## GaMg₆NaO₈ (Fm3̄m, cubic)
r2SCANh results
average volume per atom: 9.4 Å³/atom

## Sc₃Cu₂AgSe₆ (P2/m, monoclinic)
r²SCAN results
average volume per atom: 21.3 Å³/atom

## PdCa₃ (Pnma, orthorhombic)
r²SCAN results
average volume per atom: 31.5 Å³/atom

## InNa₃Cs₂O₄ (P2₁/c, monoclinic)
r²SCAN results
average volume per atom: 18.7 Å³/atom

## HfNbONS2 (P21)
r2SCAN+rVV10 results
average volume per atom: 14.7 Å³/atom

## perovskite VCdO₃ (Pnma, orthorhombic)
r2SCAN+U results
average volume per atom: 10.7 Å³/atom

## W₇N (I4/m, tetragonal)
r²SCAN results
average volume per atom: 14.9 Å³/atom

## jacutingaite (Pt₂HgSe₃)
r2SCAN+rVV10 results
average volume per atom: 21.0 Å³/atom
measured: Pt2HgSe3 (C2/m): volume = 23.82 Å³/atom (diffraction)

## AlCrP2O2N4 (Cm)
r²SCAN results
average volume per atom: 9.1 Å³/atom

## Li2TiO2 (P21/m)
r²SCAN results
average volume per atom: 8.7 Å³/atom

## ordered Cs₀.₅Rb₀.₅GaO₂ (Pbca, orthorhombic)
r2SCAN+rVV10 results
average volume per atom: 16.8 Å³/atom

## Bi2Te (P-3m1)
r2SCAN+rVV10 results
average volume per atom: 35.1 Å³/atom

## Cd₂Mg₃Sr (P6/mmm, hexagonal)
r²SCAN results
average volume per atom: 26.2 Å³/atom

## Ni₃MgO₇ (P6₃, hexagonal)
r²SCAN results
average volume per atom: 10.0 Å³/atom

## Cd₂B₉N₉ (P2/m, monoclinic)
r²SCAN results
average volume per atom: 11.3 Å³/atom

## SiB4O8 (Pmn21)
r²SCAN results
average volume per atom: 9.3 Å³/atom

## Sr4La4Al7ReO24 (P-43m)
r²SCAN results
average volume per atom: 11.1 Å³/atom

## SnTiO₃ (P3̄1c, trigonal)
r²SCAN results
average volume per atom: 16.1 Å³/atom

## AgSi₂BP₄ (I4̄2m, tetragonal)
r²SCAN results
average volume per atom: 17.0 Å³/atom

## Mo8BS16Br3 (R32)
r2SCAN+rVV10 results
average volume per atom: 20.2 Å³/atom

## VS2 (I-4m2)
r²SCAN results
average volume per atom: 18.3 Å³/atom

## ZnSc6N4 (I4/mmm)
r²SCAN results
average volume per atom: 13.7 Å³/atom

## HgAu₃ (Pm3̄m, cubic)
GGA-PBEsol results
average volume per atom: 17.8 Å³/atom

## Al₄Ga₃TlI₁₆ (P2, monoclinic)
r²SCAN results
average volume per atom: 42.2 Å³/atom

## AlLiSi₇As₂ (P3̄m1, trigonal)
r²SCAN results
average volume per atom: 20.8 Å³/atom

## ordered BaYZr₀.₅Ti₀.₅N₃ (C2, monoclinic)
HSEsol results
average volume per atom: 16.1 Å³/atom

## TiZr₆N₆H₂ (R3m, rhombohedral)
r²SCAN results
average volume per atom: 11.1 Å³/atom

## Pr8Ni4O17 (C2)
r²SCAN results
average volume per atom: 12.7 Å³/atom

## FeTi3Nb2O12 (Pmna)
r2SCAN+U results
average volume per atom: 11.0 Å³/atom

## BeSiN2 (P-42c)
r2SCAN+rVV10 results
average volume per atom: 8.3 Å³/atom
measured: BeSiN2 (Pna21): volume = 8.36 Å³/atom (diffraction)

## lithium niobate (Pca2₁, orthorhombic)
r²SCAN results
average volume per atom: 10.6 Å³/atom
measured: LiNbO3 (R3c): volume = 10.62 Å³/atom (293 K, diffraction)

## MnMgPb₂S₂Br₄ (P2₁/c, monoclinic)
r2SCAN+U+rVV10 results
average volume per atom: 26.1 Å³/atom